DFT results

HSE06 predicts that wurtzite gallium phosphide (+1.12% shear strain between [1-100] and [11-20]) has a calculated minimum vertical band gap of 2.135 eV, a hole effective mass m$_h$* harmonically averaged over directions of 0.302 m0, a strain energy per atom of 0.453 meV/atom and a shear stress τ of 0.652 GPa. Experimentally, GaP (P63mc) has a band gap of 2.19 eV (nanostructure, film, 10 K, photoluminescence excitation). Experimentally, unstrained GaP (F-43m) has a hole mass of 0.67 m_e (300 K).
MS2 predicts that InGaB$_2$As$_4$ (P1, #1) has a calculated minimum vertical band gap of 0.514 eV.
MS-B86bl predicts that yttrium oxyiodide (R-3m, #166) has a calculated minimum vertical band gap of 2.799 eV.
r²SCAN0 predicts that CI$_3$F (Pnma, #62) has a calculated minimum vertical band gap of 3.723 eV.
HSE06+D3(BJ) gives C$_{14}$H$_8$ClNO$_2$ (P2$_1$2$_1$2$_1$, #19) (at 4.5 GPa) (remark: doubtful: the cell isn't fully relaxed) a calculated minimum vertical band gap of 2.614 eV.
HSE06 predicts that CuNbO$_3$ (C2/m, #12) has a calculated minimum vertical band gap of 2.437 eV. In experiments on it, the smallest direct gap is 2.09 eV (powder, diffuse reflectance).
WC predicts that KIF (I4/mmm, #139) has a calculated minimum vertical band gap of 1.126 eV.
r²SCAN predicts that germanium (P4$_3$2$_1$2, #96) (+1.5% biaxial strain in the (100) plane) has a calculated minimum vertical band gap of 0.598 eV.
TASK predicts that Hg3Zn3S2Se4 (P3m1) has a calculated minimum vertical band gap of 0.812 eV.
mBJ gives ScHI$_2$ (R3m, #160) (+3% shear strain between [1-100] and [0001]) a calculated minimum vertical band gap of 2.775 eV.
rev-vdW-DF2 gives BiAs$_7$O$_{12}$ (P1, #1) a calculated minimum vertical band gap of 2.537 eV.
rev-vdW-DF2 predicts that mercuric chloride (Cmc2$_1$, #36) (on the lattice of HgBr2) has a calculated minimum vertical band gap of 2.882 eV. Experiment gives unstrained HgCl2 (Pnma) a band gap of 4.4 eV.
EV93 predicts that Pb2SnS3 (I4/mmm) has a calculated minimum vertical band gap of 0.383 eV.
HISS gives C$_{10}$H$_{10}$Br$_4$ (P2$_1$/c, #14) (at 4 GPa) a calculated minimum vertical band gap of 4.064 eV.
HSE06 gives BaSrScBiO6 (R3) a calculated minimum vertical band gap of 3.759 eV.
DD-RSH-CAM predicts that C14H14N4O6 (P-1) (at 1 GPa) has a calculated minimum vertical band gap of 5.931 eV.
PBEsol gives GeSi$_{13}$ (Cm, #8) (at 0.5 GPa) a calculated minimum vertical band gap of 0.601 eV.
B3PW91 gives AuCuBr$_6$ (R-3, #148) (remark: doubtful) a calculated minimum vertical band gap of 0.808 eV.
DD-r²SCANH predicts that Rb$_5$CuO$_2$Te (P4/mmm, #123) has a calculated minimum vertical band gap of 3.330 eV.
PBEsol+D3(BJ) gives zinc telluride (P6$_3$mc, #186) (+2% biaxial strain in the (0001) plane) a calculated minimum vertical band gap of 0.990 eV. In experiments on unstrained ZnTe (F-43m), the band gap is 2.39 eV (2 K).
HSE06 gives In$_3$BP$_4$ (R3m, #160) a calculated minimum vertical band gap of 0.442 eV.
r²SCANh gives PbZn$_3$Se$_3$Te (Pmm2, #25) (on the lattice of PbCd3Se3Te) a calculated minimum vertical band gap of 2.209 eV.
MN12-SX predicts that C$_6$H$_3$F$_3$ (C2/c, #15) has a calculated minimum vertical band gap of 5.739 eV.
r²SCANh gives In$_6$Al$_3$GaP$_{10}$ (Pm, #6) (-1.5% biaxial strain in the (100) plane) a calculated minimum vertical band gap of 2.028 eV.